First-principles data

rock-salt LiBr (space group Fm-3m) | HSE06 hybrid DFT | zone-center TO phonon frequency: 143 cm⁻¹ [expt.: zone-centre TO phonon = 170.9 cm⁻¹ (300 K)]
cubic Laves phase CePt2 | DFT-LDA | net spin moment: 0.2 μB/atom
iseite (Mn2Mo3O8) | r2SCANh | unit cell dimension a: 5.765 Å | c-axis length: 10.268 Å [expt.: a = 5.799, c = 10.268 Å (diffraction)]
CsHgSe3Y (space group Cmcm) | vdW-DF3-opt2 | unit cell dimension a: 4.238 Å | lattice parameter b: 15.749 Å | c-axis length: 11.012 Å [expt.: a = 4.223, b = 15.839, c = 10.997 Å (153 K, diffraction, on the paper's own axes)]
spinel Co3O4 | B3LYP | E_f: -1.6 eV atom⁻¹ [expt.: formation enthalpy = -892 kJ/mol (298 K, thermochemical tables)]
BaF4Fe (space group Cmc21) | r2SCAN+D4 | Fe spin magnetic moment ms: 3.36 μB [expt.: ordered moment = 4.1 μB (for Fe, 4.2 K)]
CsCl-type GaRh | DFT (PBEsol) | E_f: -0.7 eV atom⁻¹ [expt.: formation enthalpy = -146 kJ/mol (give or take 0.024, by direct synthesis calorimetry)]
Na6OS8Si3 (space group P21/c) | B3LYP | unit cell dimension a: 6.917 Å | lattice parameter b: 14.534 Å | c-axis length: 17.823 Å | interaxial angle β: 110.53 degrees
TlCl (space group Pm-3m) | MACE-MPA-0 (a learned potential that was trained on PBE), at its own relaxed structure and not DFT's | E_f: -1.0 eV atom⁻¹ [expt.: formation enthalpy = -204.1 kJ/mol (298 K)]
Cl2MoO (space group C2/m) | HSEsol (remark: in its own antiferromagnetic order) | net spin moment: 0.0 μB/atom
O4Pb3 (space group P42/mbc) | rev-vdW-DF2 | unit cell dimension a: 8.904 Å | c-axis length: 6.721 Å [expt.: a = 8.815, c = 6.565 Å (minium)]
F4Sn (space group I4/mmm) | DFT (PBE) | E_f: -2.4 eV atom⁻¹ [expt.: formation enthalpy = -1188 kJ/mol, or -2.463 eV/atom (298.15 K)]